Calculated properties

Formula  Symmetry  System  Method  net magnetization [Bohr magnetons per atom]  measured
Zn2MnBa2As2O2  I4/mmm, tetragonal  magnetic moments reversed on every other (101) plane  N12  0.00  -
C4H12Br4FeAs  F-43m, cubic  under +4.5% shear between [001] and [110]  r2SCAN+rVV10  0.23  -
Pt2Cr  I4/mmm, tetragonal  -  LDA  0.00  -
MnIr  P4/mmm, tetragonal  under +3.6% shear between [110] and [001]  PBEsol  0.00  -
Sm3LaN4  Pm-3m, cubic  -2.4% [110] uniaxial strain  PBEsol  1.88  -
B2 FeCo  Pm-3m, cubic  -  LDA  2.14  saturation moment per atom 2.42 μB (magnetization)
Heusler AlCo2Ta  -  -2% isotropic strain within the (110) plane  r2SCAN+SOC  0.50  unstrained AlCo2Ta (Fm-3m): saturation moment per atom 0.375 μB
CrMgF5  C2/c, monoclinic  cell parameters taken from MnCrF5  PBEsol  0.43  -